[PBE+rVV10L] Cu6 Ga1 Pt1 [P4/mmm]: theoretical band gap = 0.0 eV
[r2SCAN+D3(BJ)] β-copper monobromide [P63mc]: theoretical band gap = 1.0 eV; vs measured: CuBr (cubic, F-43m): band gap = 2.94 eV (300 K, direct)
[DFT-PBEsol] gamma-trilithium vanadate, -1.5% uniaxial strain along [001]: theoretical band gap = 3.9 eV; vs measured: unstrained Li3VO4 (Pmn21): optical gap = 3.87 eV (single crystal, UV-visible transmission edge)
[DFT (LDA)] Ti2Si3C5 [P3m1], +2.4% uniaxial strain along [1-100]: theoretical band gap = 1.0 eV
[HSEsol] I2 Li4 Se2 Sr1 [P4/mmm], +1% uniaxial strain along [110]: theoretical band gap = 3.0 eV
[PBE+D3(BJ)] Al4 S1 Se2 Te1 [P3m1], +1.6% uniaxial strain along [1-100]: theoretical band gap = 0.5 eV
[GW (G0W0@PBE)] Al3 Ga1 O6 [R3]: theoretical band gap = 7.4 eV; vs measured: Al3 Ga1 O6 (alloy, R-3c): band gap = 7.88 eV (film, XPS energy-loss onset)
[GW (G0W0@PBE)] Li1 O2 P1 [P4mm]: theoretical band gap = 1.6 eV